Computed values

cubic perovskite cesium europium chloride by r2SCAN+U, with Eu²⁺ and U = 5 eV => position of the lowest unoccupied 4f level (r2SCAN+U) 12.6 eV, r2SCAN+U energy of the highest occupied 4f state 2.4 eV
hexagonal LiScBr₂ (P6₃/mmc) by r2SCAN => ΔH_f -1.3 eV per atom
orthorhombic SrAl₂ThO₆ (Pmma) by r2SCAN => theoretical bandgap energy 4.7 eV
RbCoO2 (P41212) by r2SCAN+U => maximum magnetic moment on an individual atom 2.69 μB, J_s 0.00 T, energy gain of the FM state over the most stable alternative spin configuration -252 meV per magnetic atom
orthorhombic CsRb₄Br₅ (Cmcm) by r2SCAN+rVV10 => ΔH_f -2.0 eV per atom
HgF2 (Cmce) by r2SCAN => ΔH_f -1.6 eV per atom; vs experiment: HgF2 (Fm-3m): formation enthalpy = -405 kJ/mol, or -1.4 eV/atom (298 K)
tetragonal Ni₄Rh₃Pt (P4̄m2) by PBE => volume per atom 13 A^3/atom
monoclinic Cu₂MgZrO₄ (P2/m) by r2SCANh => theoretical bandgap energy 2.9 eV
monoclinic LiCrGe₂O₆ (C2/c) by r2SCAN => volume per atom 11 A^3/atom; vs experiment: LiCrGe2O6 (P21/c): volume = 10.79 Å³/atom (295 K, diffraction)
double perovskite strontium copper tellurate by r2SCAN => ΔH_f -2.0 eV per atom
orthorhombic YZn₂ (Imma) by the RPA on formation and cohesion (on PBEsol's orbitals) => E_f (RPA) -0.44 eV per atom, RPA cohesive energy 2.50 eV per atom; vs experiment: formation enthalpy = -143.8 kJ/mol (powder, 298 K, zinc vapour pressure by dew point)
BeAlPTe (Pmn21) by r2SCAN+rVV10 => crystal density 3.78 g cm⁻³, formation energy ΔE_cp relative to the most competing phases 26 meV per atom, energy of cohesion 3.99 eV per atom
tetragonal AgBS₂ (I4̄2d) by r2SCAN => ΔH_f -0.3 eV per atom
orthorhombic SrPd₃Si₂ (Imma) by r2SCAN => magnetic moment per atom 0.0 Bohr magnetons per atom
Cu2SeS4 (P21) by r2SCAN+rVV10 => magnetic moment per atom 0.0 Bohr magnetons per atom
ThOS (P4/nmm) by r2SCAN => volume per atom 18 A^3/atom; vs experiment: volume = 17.66 Å³/atom (diffraction)